First-principles data

* Sr2ZrTiO6 [Pmm2], at a pressure of 6 GPa: SCAN (remark: doubtful) mh* (harmonic average over directions) 1.373 m_e
* ThCoGa4 [Cmcm], uniaxial strain ∥ [001]: -4.5%: WC theoretical electronic band gap 0.00 eV [expt.: unstrained ThCoGa4 (Cmcm): band gap 0 eV (metallic, no gap)]
* β-gallium(II) sulfide, (0001) biaxial strain, ε∥ = +2%, ε⊥ = 0: MACE-MPA-0+D3(BJ) (machine-learned potential) lowest optical phonon frequency at Γ (imaginary shown as negative) 24.83 cm⁻¹
* Na14Ni2O9 [P-3]: PBE+U theoretical k-mesh bandgap (can be wider than the actual bandgap, values under 0.1 eV given as 0) 1.37 eV